{"formula": "trigonal ordered Cd0.5Hg0.5Te", "sg": "P3m1, #156", "case": "Al dopant on a Hg site, 1 in 9", "xc": "LDA", "remark": "doubtful", "substitution energy [eV]": -0.1}
{"formula": "trigonal Al2LaGe2", "sg": "P-3m1, #164", "case": "neutral Ge interstitial, under -1.5% of biaxial strain in the (0001) plane, 45-atom cell, from the pure elements", "xc": "PBE+D3", "remark": "doubtful: it includes the strain energy of another functional's geometry", "defect formation energy [eV]": 1.6}
{"formula": "BaThTe4", "sg": "C2/m", "xc": "r2SCAN+D3(BJ)-ATM", "density of states within about 0.4 eV of the Fermi level [states/eV per atom]": 0.109}
{"formula": "orthorhombic Ru2Si(001) surface", "sg": "Pnma, #62", "case": "14.8 Å film", "xc": "optB86b-vdW", "work function [eV]": 4.8}
{"formula": "trigonal FeMnTe2", "sg": "P-3m1, #164", "xc": "AM05", "density of states within about 0.2 eV of the Fermi level [states/eV per atom]": 0.556, "spin polarisation near the Fermi level [%]": 15.16, "largest spin moment on one atom [μB]": 3.399}
{"formula": "8H-ZnS", "case": "Se dopant on a S site (site 2 of 4), 1 in 24", "xc": "GGA-PBE", "substitution energy [eV]": 0.3}
{"formula": "triclinic Sn3Se2S4", "sg": "P-1, #2", "xc": "MACE-MPA-0+D3(BJ) (machine-learned potential)", "volume [Å³/atom]": 23}
{"formula": "trigonal MoHfCN(11-20) surface", "sg": "P3m1, #156", "case": "4.5 Å film", "xc": "GGA-PBEsol", "surface energy [J/m2]": 2.9}
{"formula": "α-quartz GeO2", "xc": "GGA-PBE", "bulk modulus [GPa]": 38, "measured": "bulk modulus 34.3 GPa (quartz structure, isothermal, EXAFS compression)"}
{"formula": "α-SnSe", "sg": "Pnma, #62", "case": "nanosheet, 3 layers", "xc": "LDA", "electron affinity [eV]": 3.8, "measured": "SnSe (orthorhombic (GeS-type, Pnma)): electron affinity 4.03 eV ((100) face, photoemission plus optical absorption)"}
{"formula": "rhombohedral Al2Ga3P4As(11-20) surface", "sg": "R3m, #160", "case": "7.9 Å film", "xc": "GGA-PBE", "computed smallest direct gap [eV]": 1.593}
{"formula": "trigonal MoTaN2", "sg": "P3m1, #156", "case": "neutral Mo on the Ta site (site 2 of 2), 32-atom cell", "xc": "GGA-PBEsol", "mean outward shift of the defect site's first shell of neighbours [Å]": -0.004, "largest shift of a host atom [Å]": 0.036}